Calculated properties

crystal & symmetry & case & functional & remark & result & observed \\
\hline
Pb$_2$Te$_7$O$_{16}$ & C2, no. 5 & (100) surface & r²SCAN & - & surface energy σ 0.32 J/m^2 & - \\
WMg$_3$N$_4$ & Pmn2$_1$, no. 31 & - & r²SCAN & - & hydrostatic piezoelectric charge coefficient 3.5 pC/N; minimum principal piezoelectric strain coefficient for a field along the polar axis -5.7 pC/N; max. piezoelectric shear coefficient d$_{shear}$ 15.9 pC/N; maximum thickness-shear mode (TSM) coupling k² 13.1 % & - \\
KP3 & P1 & no spin & r²SCAN & - & volume 29.0 A^3/atom & - \\
ScAgO$_2$ & P6$_3$/mmc, no. 194 & - & HSE06 & - & volume 13.8 A^3/atom & - \\
ZnGa2ON2 & P3m1 & temperature: 300, grain: 20 & Boltzmann equation in PET-MAD, on a structure that the potential relaxed and DFT didn't & - & mean phonon thermal conductivity κ$_{ph}$ at 300 K and 20 nm grain size from the Boltzmann transport equation with a machine-learned interatomic potential 11.25 W/m-K & - \\
SrGe$_5$P$_6$Se$_{18}$ & Pc, no. 7 & - & r2SCAN+rVV10 & - & crystallographic density D$_x$ 4.47 g/cc; decomposition energy ΔE$_d$ (compound minus competing phases) 50 meV atom⁻¹; E$_{coh}$ 3.39 eV atom⁻¹ & - \\
Si$_3$O$_6$Se & Cm, no. 8 & - & r2SCAN+rVV10 & - & crystallographic density D$_x$ 2.20 g/cc; decomposition energy ΔE$_d$ (compound minus competing phases) 85 meV atom⁻¹; E$_{coh}$ 6.09 eV atom⁻¹ & - \\
TaS$_3$ & C2/m, no. 12 & - & r2SCAN+rVV10 & - & majority-minus-minority spin polarisation of the current 0.00 %; rms electron velocity at the Fermi level 5.58 10⁵ m/s; minimum plasma frequency over all directions 0.36 eV; resistivity–mean free path product 66.1 10⁻¹⁶ Ω m²; ρλ along the best axis 23.3 10⁻¹⁶ Ω m²; plasma energy along the a direction 0.61 eV & - \\
GaZnGeN$_3$ & C222$_1$, no. 20 & - & r²SCAN & - & theoretical direct gap E$_g$^dir 2.00 eV & GaZnGeN3 (alloy, P63mc): band gap = 3.03 eV (diffuse reflectance) \\
Ru$_3$YB$_2$ & P6/mmm, no. 191 & spin-orbit: if heavy & linear response in r2SCAN & - & r2SCAN electron-phonon coupling constant λ including any spin-orbit correction 0.67 & - \\
Al$_4$FeN$_5$ & I$\bar{4}$, no. 82 & - & r²SCAN & - & enthalpy of formation -1.26 eV atom⁻¹ & - \\
ordered Ga$_{0.5}$Al$_{1.5}$Te$_3$ & P1, no. 1 & - & r2SCAN+rVV10 & - & net magnetic moment μ 0.00 Bohr magnetons per atom & - \\
Bi$_2$CdBaCs$_2$ & Pmc2$_1$, no. 26 & - & HSE06 & without spin-orbit coupling & theoretical band gap 0.41 eV & - \\
SnFe$_2$Ta$_2$Te & P$\bar{4}$m2, no. 115 & - & r2SCAN+rVV10 & - & enthalpy of formation -0.09 eV atom⁻¹ & - \\
Zn2GaSbSe2 & Imm2 & - & r²SCAN & - & bulk modulus B 58 GPa & - \\
theta-Al$_2$O$_3$ & - & - & GW (G₀W₀@r2SCAN) & - & theoretical band gap 8.10 eV & band gap = 7.4 eV (θ) \\
CoNi$_5$S$_4$ & C2, no. 5 & (100) surface, non-spin-polarized & PBEsol & - & vacuum work function 4.73 eV & - \\
CuAmO2 & P63/mmc & - & r2SCAN+U & - & crystallographic density D$_x$ 8.35 g/cc; decomposition energy ΔE$_d$ (compound minus competing phases) 132 meV atom⁻¹ & - \\
In$_4$BeSe$_7$ & C2, no. 5 & - & r²SCAN & - & volume 27.6 A^3/atom & - \\
PbTlCs$_2$F$_6$ & Fm$\bar{3}$m, no. 225 & - & r2SCAN+rVV10, from the Fermi surface & - & average unscreened plasma frequency 2.23 eV & - \\
NiMg$_6$C$_3$ & Ia$\bar{3}$, no. 206 & - & r²SCAN & - & volume 15.6 A^3/atom & - \\
Ho$_4$CSe$_3$ & Cmmm, no. 65 & - & r²SCAN & 4f levels left out & theoretical band gap 0.00 eV & - \\
Nb$_3$TiO$_6$ & P6$_3$22, no. 182 & - & r2SCAN+U with independent particles and r2SCAN+U's gap, at long wavelengths & - & long-wavelength birefringence in the independent-particle approximation 1.019; index of refraction n(λ → ∞) at the independent-particle level 3.32 & - \\
W$_4$Ni$_3$S$_8$Br$_6$ & P312, no. 149 & - & HSE06 & - & theoretical direct gap E$_g$^dir 2.16 eV & - \\